Computed values

| Crystal | Space group | System | Theory | Remark | Ionization energy [eV] | experiment |
|---|---|---|---|---|---|---|
| YScN2 | P4/mmm | (110) surface, 14.2 Å film | revPBE | - | 3.06 | - |
| AlCl3 (aluminum chloride) | C2/m, monoclinic | two-dimensional structure, 3 layers | PBE0@PBE | - | 9.18 | - |
| CdZnSe2 | P3m1 | (11-20) surface, 6.2 Å film | PBEsol+D3(BJ) | - | 5.87 | - |
| ordered Hf0.5Zr0.5SnS4 | Pm, monoclinic | two-dimensional structure, 1 layer | optB88-vdW | - | 6.95 | - |
| In2SeS | P-3m1 | sheet, 3 layers | PBE+D3(BJ)-ATM | doubtful | 5.86 | - |
| rhombohedral antimony telluride | R-3m, rhombohedral | two-dimensional structure, 1 layer | r2SCAN+D3(BJ) | - | 5.08 | - |
| Sb2Se3 (antimony selenide) | Pnma, orthorhombic | two-dimensional structure, 1 layer | HSE06@PBE | - | 5.45 | Sb2Se3 (orthorhombic, Pbnm setting, Pnma): ionisation energy = 5.13 eV ((100) face, XPS valence band edge and secondary electron cut-off) |
| cubic strontium fluoride(111) surface | Fm-3m, cubic | 16.6 Å film | WC | - | 7.72 | SrF2 (Fm-3m): ionisation energy = 10.96 eV (printed as work function, counted from valence band top) |
| ordered InTe0.5Se0.5 | R3m, rhombohedral | two-dimensional structure, 2 layers | HSE06@PBE | doubtful | 5.36 | - |
| wurtzite InP | P63mc | (10-10) surface, 14.6 Å film | DFT (PBEsol) | - | 5.17 | InP (F-43m): ionisation energy = 5.75 eV |
| ZnBi2Te4 | R-3m, rhombohedral | two-dimensional structure, 1 layer | rev-vdW-DF2 | - | 5.21 | - |
| ordered BiSbSe1.5Te1.5 | Pm, monoclinic | two-dimensional structure, 1 layer | r2SCAN+D3(BJ) | doubtful | 5.28 | - |